Computed values

Task: estimate the optB88-vdW result for Hf3ZrO8 (P-4m2) (-3% biaxial strain in the (110) plane).
Answer: volume 11 A^3/atom

In the lab, InP (F-43m) shows a volume of 25.03 Å³/atom (diffraction).
Task: estimate the PBEsol result for rock-salt indium phosphide (Fm-3m).
Answer: volume 20 A^3/atom

Task: estimate the r²SCAN result for AgAlF6 (R-3).
Answer: volume 12 A^3/atom

Q: What does HSE06 give for Mo3NbZr2 (R-3m)?
A: The volume is 18 A^3/atom.

Q: What does LDA give for Ag2Li7 (P-31m)?
A: The volume is 16 A^3/atom.

Q: What does rMS-RPBEl give for Al3Pd4La2Si (P-4m2) (+2.4% equibiaxial strain in (100))?
A: The volume is 20 A^3/atom.

Q: What does PBEsol give for Hf3Zr3PdSb2 (P-62m)?
A: The volume is 21 A^3/atom.

Task: estimate the PBEsol result for CuCoTi (I4mm).
Answer: volume 12 A^3/atom

Q: What does PBEsol give for Mn2LaBaS5 (P4/mmm) (+0.75% equibiaxial strain in (001))?
A: The volume is 22 A^3/atom.

Task: estimate the rVV10 result for CrBrI2 (Ama2) (remark: not the ground state).
Answer: volume 33 A^3/atom

Task: estimate the PBEsol result for Ni3WV3Si5 (R3m).
Answer: volume 14 A^3/atom

Task: estimate the MACE-MPA-0 (machine-learned potential) result for Ga8P4As3Sb (P3m1).
Answer: volume 23 A^3/atom

Task: estimate the PBEsol result for Ta4Re (I4/m).
Answer: volume 17 A^3/atom

Q: What does PET-OMat-S (machine-learned potential) give for copper(I) tetracyanoborate (CuBC4N4) (P-43m) (+2% equibiaxial strain in (110))?
A: The volume is 16 A^3/atom.

Task: estimate the MACE-MPA-0 (machine-learned potential) result for Al2PdPt3Y2 (P3m1).
Answer: volume 19 A^3/atom

Task: estimate the PBEsol result for PbSrH2O2ClBr (P3m1) ([11-20] axis strained uniaxially by -0.8%).
Answer: volume 19 A^3/atom

Q: What does rVV10 give for C2H12In2N2 (P21/c)?
A: The volume is 11 A^3/atom.

Q: What does MACE-MPA-0 (machine-learned potential) give for Sc2Pt8P (P4/mmm) (at 1.5 GPa)?
A: The volume is 16 A^3/atom.

Task: estimate the PET-OMat-S (machine-learned potential) result for Ca2Zr2S3O3 (Fmm2).
Answer: volume 18 A^3/atom

Q: What does HSE06+D3(BJ) give for C3H5NTe2 (P-1)?
A: The volume is 14 A^3/atom.

Task: estimate the PET-MAD-S 1.6 (machine-learned potential) result for Sn2La2ZnMg (Immm).
Answer: volume 28 A^3/atom

Q: What does HSE06 give for Zn3Al3Si2TaO14 (P321)?
A: The volume is 11 A^3/atom.

Q: What does r²SCAN give for AgNi2Sc3 (P4/mmm) (+2.4% equibiaxial strain in (100))?
A: The volume is 17 A^3/atom.

Measurements on SbO2IF8 (P21/c) at ambient pressure find a volume of 14.60 Å³/atom (diffraction).
Q: What does PET-MAD-S 1.6+D3(BJ) (machine-learned potential) give for SbO2IF8 (P21/c) (under an applied pressure of 2 GPa)?
A: The volume is 12 A^3/atom.